DFT results

- IrCuAl4 (P4/mmm, no. 123): PBE (remark: doubtful: the k-mesh, or the interpolation on it, may be too coarse) density of states within about 0.2 eV of the Fermi level 0.414 states/eV per atom
- ZnSnN2 (zinc tin nitride) (R3m, no. 160): PBE lowest optical phonon at the zone centre (negative if imaginary) 92.26 cm⁻¹
- MgAu2PbSn2 (R3m, no. 160): LDA volume 23.9 Å³/atom
- Al4Se3S (P3m1, no. 156): HSE06@PBE theoretical band gap 1.86 eV
- Ba2YPaO6 (Fm-3m), at 5 GPa: PBEsol theoretical smallest direct gap 3.620 eV
- fluorite-type cobalt disilicide (Fm-3m, no. 225), under 1.5 GPa pressure: PBEsol density of states within about 0.2 eV of the Fermi level 0.336 states/eV per atom, mean Fermi velocity 7.592 10⁵ m/s
- AlTaO4 (I-4m2), -1% biaxial strain in the (001) plane: PET-MAD-S 1.6 (machine-learned potential) volume 11.3 Å³/atom [experimental value: unstrained AlTaO4 (C2/m): volume = 11.73 Å³/atom (diffraction)]
- Al3Sb2P (I-4m2, no. 119): PET-OMat-S (machine-learned potential) formation energy -0.25 eV/atom